First-principles data

Compound & Space group & System & Functional & Remark & Calculated band gap [eV] & observed \\
\hline
RbTe & Pbam, orthorhombic & - & revPBE0 & - & 2.37 & - \\
La$_{10}$PN & P2/m, monoclinic & - & AM05 & - & 0.00 & - \\
AgCu$_2$Ti & I$\bar{4}$m2, tetragonal & - & LDA (VWN) & - & 0.00 & - \\
InAl$_3$Ga$_2$N$_6$ & Cm, monoclinic & -1.5% biaxial strain in the (001) plane & r2SCAN meta-GGA & - & 3.04 & - \\
YScN$_2$ & Pmmn, orthorhombic & -0.75% biaxial strain in the (001) plane & HSE06 hybrid DFT & - & 0.93 & - \\
zinc cyanamide (ZnCN$_2$) & C2/m, monoclinic & - & vdW-DF-cx & - & 2.06 & ZnCN2 (I-42d): band gap = 4.32 eV (indirect gap) \\
manganese gallium selenide (MnGa$_2$Se$_4$) & I$\bar{4}$2m, tetragonal & - & DFT-LDA & - & 0.42 & MnGa2Se4 (I-4): optical gap = 2.5 eV (at 298 K, from a Tauc plot of absorption, on a single crystal) \\
SnHfSSe$_3$ & Cm, monoclinic & - & HSE06+D3(BJ) & - & 0.96 & - \\
Ge$_2$SiC & P$\bar{4}$m2, tetragonal & +2.25% uniaxial strain along [110], other dimensions held & r2SCAN meta-GGA & - & 0.00 & - \\
HfSiCSn & P3m1, trigonal & on the lattice of GeSiCSn & r2SCAN meta-GGA & - & 0.00 & - \\
tantalum diselenide (TaSe$_2$) & R$\bar{3}$m, rhombohedral & +3% biaxial strain in the (0001) plane, other dimensions held & revTPSS & - & 0.00 & unstrained TaSe2 (2H, P63/mmc): band gap = 0 eV (a metal, no gap) \\
Ca3BSbO3 & P63/mmc & - & HSE06 hybrid DFT & - & 2.90 & - \\
MAX-phase Mo$_2$GaC & - & - & rSCAN & - & 0.00 & band gap = 0 eV (MAX phase, a metal, no gap) \\
Zr$_3$In & P6$_3$/mmc, hexagonal & - & HSE03 & - & 0.00 & - \\
TaMo$_2$CrO$_6$ & R3, rhombohedral & - & vdW-DF-cx & doubtful & 0.00 & - \\
LuTaS4 & C2/c & +0.5% uniaxial strain along [001] & HSE12+SOC & - & 1.44 & - \\
MgLuNO & P4/mmm & on the lattice of MgScNO & r2SCAN+rVV10 & - & 0.68 & - \\
ordered Ga$_{0.8}$Al$_{0.2}$P$_{0.4}$Sb$_{0.6}$ & R3m, rhombohedral & on the lattice of Ga4AlP2As3 & HSE06 hybrid DFT & - & 0.49 & - \\
ZnAlNO & Pmc2$_1$, orthorhombic & - & B3PW91 & - & 3.78 & - \\
bismuth tetratitanate (Bi$_2$Ti$_4$O$_{11}$) & C2/m, monoclinic & +2% biaxial strain in the (001) plane, other dimensions held & AM05 & - & 2.10 & unstrained Bi2Ti4O11 (monoclinic, C2/c): optical gap = 3.24 eV (powder, UV-Vis diffuse reflectance) \\
MnSeF & P3m1 & +1.5% shear strain between [11-20] and [1-100] & r2SCAN meta-GGA & - & 0.00 & - \\
LaPdGaSn & R3m, rhombohedral & - & HSE06 hybrid DFT & - & 0.00 & - \\
EuNiGe3 & I4mm & - & SCAN+rVV10 & - & 0.00 & band gap = 0 eV (metallic, no gap) \\
Ti$_2$VAg & P4$_2$/mmc, tetragonal & - & HSE06 hybrid DFT & - & 0.00 & - \\